Computed values

Task: estimate the DFT (LDA) result for MoReSe4 (P-6m2) (remark: doubtful: it includes the strain energy of another functional's geometry).
Answer: formation energy -0.35 eV per atom

Q: What does PET-OMat-S (machine-learned potential) give for NbTiS₄ (I4₁/a)?
A: The formation energy is -0.83 eV per atom.

Q: What does DFT (PBEsol) give for Hg₄CdS₅ (R3m)?
A: The formation energy is -0.27 eV per atom.

Task: estimate the DFT (PBE) result for NbBiSr₂O₆ (Pmm2) (remark: doubtful: it includes the strain energy of another functional's geometry).
Answer: formation energy -2.33 eV per atom

Q: What does DFT (PBE) give for Ni₅PdPt₃Fe₃ (Pm)?
A: The formation energy is -0.13 eV per atom.

Q: What does DFT (PBEsol) give for Ta2NbVO10 (Pm) (remark: doubtful: it includes the strain energy of another functional's geometry)?
A: The formation energy is -2.60 eV per atom.

Task: estimate the PET-OMat-S (machine-learned potential) result for In₅PSb₄ (R3m).
Answer: formation energy -0.10 eV per atom

Q: What does PBE+U give for Ti₂FeAs₂O₁₀ (P2₁/c)?
A: The formation energy is -2.41 eV per atom.

Q: What does r²SCAN+D3(BJ) give for BiSbSe3 (R3m) (remark: doubtful: it includes the strain energy of another functional's geometry)?
A: The formation energy is 0.08 eV per atom.

Q: What does DFT (LDA) give for Cr₂Cu₆O₈BrCl (P4mm)?
A: The formation energy is -1.15 eV per atom.

Q: What does MACE-MPA-0 (machine-learned potential) give for Ti₂ZrPb₃O₉ (P4mm) (remark: doubtful: it includes the strain energy of another functional's geometry)?
A: The formation energy is -2.49 eV per atom.

Q: What does DFT (PBEsol) give for Cd₆S₃Se₂Te (P4/mmm) (remark: doubtful: it includes the strain energy of another functional's geometry)?
A: The formation energy is -0.46 eV per atom.

Task: estimate the MACE-MPA-0+D3(BJ) (machine-learned potential) result for AlGaB₂N₄ (P6̄m2).
Answer: formation energy -0.21 eV per atom

Task: estimate the PBEsol+D3 result for MgCd2PbO4 (Amm2) (remark: doubtful: it includes the strain energy of another functional's geometry).
Answer: formation energy -1.35 eV per atom

Q: What does DFT (PBE) give for HfZr2TiSi8 (Cm)?
A: The formation energy is -0.60 eV per atom.

Q: What does DFT (PBE) give for Zr₅PbBa₄O₁₅ (P4/mmm)?
A: The formation energy is -3.15 eV per atom.

Q: What does SevenNet-l3i5 (machine-learned potential) give for GaInScN₃ (Cm)?
A: The formation energy is -0.65 eV per atom.

Q: What does vdW-DF-cx give for Pb₂GeSi (C2/m)?
A: The formation energy is 0.35 eV per atom.

Task: estimate the PBE+D4 result for In3Ga2NSb4 (R3m) (remark: doubtful: it includes the strain energy of another functional's geometry).
Answer: formation energy 0.11 eV per atom

In experiments on CoTi (Pm-3m), the formation enthalpy is -82.6 kJ/mol (298 K, direct synthesis calorimetry).
Task: estimate the DFT (PBEsol) result for CoTi (P6̄m2).
Answer: formation energy -0.04 eV per atom

Q: What does DFT (PBE) give for Sn₃Ge₂C (P3m1)?
A: The formation energy is 0.42 eV per atom.

Task: estimate the DFT (PBE) result for BaCdF4 (R-3m).
Answer: formation energy -2.96 eV per atom

Q: What does DFT (PBEsol) give for TaNbW2 (C2/m) (C2/m order with 67% unlike pairs)?
A: The formation energy is -0.07 eV per atom.

Q: What does AM05 give for NbTaVC₃ (C2/m) (C2/m chemical order, 67% hetero-pairs) (remark: doubtful: it includes the strain energy of another functional's geometry)?
A: The formation energy is -0.60 eV per atom.